With HSEsol, we obtain for PtNiCuAl3 in P4mm a mean atomic volume of 12.9 Å^3/atom.

With LDA+U, we obtain for Li2TiF6 in P-31m a mean atomic volume of 9.5 Å^3/atom. Experimentally, Li2TiF6 (P42/mnm) has a volume of 10.64 Å³/atom (diffraction).

With PET-MAD-S 1.6+D3(BJ) (machine-learned potential), we obtain for Li3PTeSe3 in Cm (+0.75% biaxial strain in the (100) plane) a mean atomic volume of 23.9 Å^3/atom.

Calculations on Na2AsPS4 in P1 with optB86b-vdW yield a mean atomic volume of 22.6 Å^3/atom.

Calculations on IrPtO4 in Cmmm with HSE06 yield a mean atomic volume of 10.6 Å^3/atom.

Calculations on Ba2AuP in R3m with PET-OMAD-S (machine-learned potential) yield a mean atomic volume of 35.1 Å^3/atom.

With HSE06, we obtain for AlTiPt6 in P4/mmm a mean atomic volume of 14.8 Å^3/atom.

Calculations on CsMgZn3P3 in Pmm2 with r2SCAN yield a mean atomic volume of 22.3 Å^3/atom.

With GFN1-xTB (tight binding), we obtain for GaAl6P7 in R3m a mean atomic volume of 21.6 Å^3/atom.

Calculations on In3NPSb in P3m1 with MS1 yield a mean atomic volume of 25.0 Å^3/atom.

Calculations on low-pressure Mg3BN3 (-0.5% biaxial strain in the (11-20) plane) with HSE06 yield a mean atomic volume of 12.3 Å^3/atom. Measurements on unstrained Mg3BN3 (P63/mmc) find a volume of 12.46 Å³/atom (diffraction).

Calculations on Ca2PF in Pmmn (+2% biaxial strain in the (001) plane) with PBEsol+D3 yield a mean atomic volume of 20.8 Å^3/atom.

With PBEsol, we obtain for BaO3 in Aea2 (at 7.5 GPa) a mean atomic volume of 14.6 Å^3/atom.

Calculations on InCuHfSe3 in Cmcm with PET-OMat-S (machine-learned potential) yield a mean atomic volume of 23.7 Å^3/atom.

Calculations on LaTiAs2 in R-3m with rMS-RPBEl yield a mean atomic volume of 22.5 Å^3/atom.

With r2SCAN, we obtain for CsRbOsO4 in I-4 a mean atomic volume of 26.9 Å^3/atom.